monoclinic Bi3SbO2S4 (Cm) / r2SCAN (remark: doubtful) / me*: 0.50 m_0
Hf2ZrSn2Se10 (P-3m1) / vdW-DF-cx / me*: 0.41 m_0
hexagonal indium orthophosphate (P6222) / TASK / me*: 0.55 m_0
trigonal Sr2CdZnO2S2 (P3m1) / LDA+U / me*: 0.26 m_0
wurtzite zinc monosulfide / r2SCAN / me*: 0.20 m_0 [lab value: electron mass = 0.28 m_e (experimental value quoted from Madelung's 1992 compilation)]
anti-K2NiF4-type Ca4As2O, -0.75% isotropic strain within the (100) plane / r2SCAN / me*: 0.29 m_0
cubic MgNbFeAl (F-43m) / LDA / me*: 0.32 m_0
wolframite-type magnesium molybdate / AM05 / me*: 1.67 m_0
rhombohedral LaAlP2O6 (R-3m), in the LaAlB2O6 lattice / PBEsol (remark: doubtful) / me*: 3.45 m_0
triclinic C12H16Cl4N2O6Pt (P-1) / HISS / me*: 2.15 m_0
monoclinic Cs2Hg2S3 (C2/m) / HLE17 / me*: 0.41 m_0
tetragonal Cs2AuH5 (I4mm), -1% isotropic strain within the (001) plane / MS2 / me*: 0.78 m_0
tetragonal BiInOS2 (P4/nmm) / BEEF-vdW / me*: 0.36 m_0
orthorhombic LaLu2TaO7 (Cmcm) / LDA (remark: doubtful) / me*: 1.08 m_0
rhombohedral Sn2BiNbO6 (R3) / r²SCAN+rVV10 / me*: 1.06 m_0
rhombohedral S (R-3), at 1.5 GPa / r2SCAN (remark: doubtful) / me*: 0.93 m_0
tetragonal Rb2TiWN4 (I-4), +2% biaxial strain in (001), no Poisson relaxation / r2SCAN / me*: 0.54 m_0
cubic KYbBr3 (Pm-3m), +1.5% biaxial strain in (111), no Poisson relaxation / r²SCAN+SOC / me*: 0.38 m_0
monoclinic PbBi2Te2Se2 (P2/m), under uniaxial strain of -3% in the [100] direction / rev-vdW-DF2 (remark: doubtful: the gap is so narrow that the bands may be inverted) / me*: 0.13 m_0
monoclinic PbHfSiO5 (C2/c) / TASK (remark: doubtful) / me*: 1.49 m_0
orthorhombic C7Cl9N (Fdd2) / r²SCAN+D3(BJ) (remark: doubtful) / me*: 4.46 m_0
tetragonal tetraiodogermane (I-42m), P = 6 GPa / TASK / me*: 0.40 m_0
tetragonal Ga3BP4 (I-42m), ordered variant in I-42m / r2SCAN / me*: 0.32 m_0
MgZnSn2P4O16 (C2/m) / r2SCAN / me*: 0.49 m_0